ZrNbSn (#139) ((110) plane strained biaxially by +2%) was studied in HSE06, where its volume equals 21.7 Å³ per atom.

Within rVV10, LaCuAlSi₂ (#107) is found to have a volume of 18.9 Å³ per atom.

Within PET-MAD-S 1.6 (machine-learned potential), BaCuZnAl (#160) is found to have a volume of 24.3 Å³ per atom.

SrRuIrO6 (P312) was studied in PBEsol, where its volume equals 13.6 Å³ per atom.

tin (Sn) (#11) was studied in r²SCAN, where its volume equals 36.5 Å³ per atom. As measured, Sn (I41/amd) has a volume of 27.05 Å³/atom (diffraction).

Cd3BiI3 (Pm) was studied in HSE12s, where its volume equals 44.2 Å³ per atom.

LiZnPSe₄ (#82) was studied in LDA, where its volume equals 23.1 Å³ per atom.

TaVMoRu (#99) was studied in optB88-vdW, where its volume equals 15.2 Å³ per atom.

ZnAlAsS (#160) ((0001) plane strained biaxially by -1.2%) was studied in PBEsol+D3(BJ), where its volume equals 20.2 Å³ per atom.

Within MACE-MPA-0 (machine-learned potential), monoclinic H₂CdO₂ is found to have a volume of 10.5 Å³ per atom. Experiment gives H2CdO2 (Cm) a volume of 9.85 Å³/atom (diffraction).

Within PET-OMat-S (machine-learned potential), SnSiGe₂ (#25) (at a pressure of 1.5 GPa) is found to have a volume of 25.2 Å³ per atom.

monoclinic arsenic triselenide (#14) (uniaxial strain ε = -2% along [001]) was studied in LDA (remark: doubtful: it relaxed to a cell whose proportions differ from the given one's by over 8%), where its volume equals 22.9 Å³ per atom. Experiment gives unstrained As2Se3 (P21/c) a volume of 25.93 Å³/atom (diffraction).

Within r²SCAN, NbMo5PtAg (Pmm2) is found to have a volume of 15.9 Å³ per atom.

Si₂TeS₃ (#8) was studied in rVV10, where its volume equals 27.7 Å³ per atom.

Within HSE06, Ir3In (Pm-3m) is found to have a volume of 15.3 Å³ per atom.

Within PBEsol, BiCuHfS₄ (#74) is found to have a volume of 21.4 Å³ per atom.

Within LDA, platinum silicide (PtSi) (#221) is found to have a volume of 14.0 Å³ per atom. In experiments on PtSi (Pnma), the volume is 14.79 Å³/atom (diffraction).

Within rVV10, Sn₂S₂SeTe (#156) is found to have a volume of 26.7 Å³ per atom.

Within SCAN+rVV10, ZrTaAlC (#164) is found to have a volume of 15.5 Å³ per atom.

Within r²SCAN, BaAlAuGa₂ (#44) is found to have a volume of 22.6 Å³ per atom.

Within LDA, SnPbTe2 (P4/mmm) is found to have a volume of 31.2 Å³ per atom.

Within PET-OMat-S+D3(BJ) (machine-learned potential), Ca₃Mg₂Cu₂As₄ (#164) is found to have a volume of 20.6 Å³ per atom.

Within mBEEF, Ba₂OsBiO₆ (#148) (at a pressure of 1.5 GPa) (remark: not the ground state) is found to have a volume of 15.3 Å³ per atom.

Within OFR2, Y₂ScGaN (#123) is found to have a volume of 19.4 Å³ per atom.

InSbV₂O₈ (#3) was studied in r²SCAN, where its volume equals 19.0 Å³ per atom.

Within MACE-MPA-0 (machine-learned potential), orthorhombic molybdenum trioxide (remark: doubtful) is found to have a volume of 14.3 Å³ per atom. Measurements on it find a volume of 12.68 Å³/atom (diffraction).

Within PBEsol, ScZr₂Al (#119) is found to have a volume of 20.4 Å³ per atom.

Ba₂SrWO₆ (#225) was studied in r²SCAN+rVV10+SOC, where its volume equals 15.8 Å³ per atom.

Within PET-OMAD-S (machine-learned potential), Ti₄AlSn (#12) is found to have a volume of 17.1 Å³ per atom.

Within r²SCAN, SrAgPdSi2 (I-4m2) is found to have a volume of 19.2 Å³ per atom.

Within PBEsol, Sr₂Y₃ScO₈ (#31) is found to have a volume of 13.7 Å³ per atom.

Within PBEsol, greenockite (cadmium sulfide) ((112̄0) plane strained biaxially by +1.5%) is found to have a volume of 25.2 Å³ per atom. When unstrained CdS (P63mc) is measured, the volume is 25.12 Å³/atom (diffraction).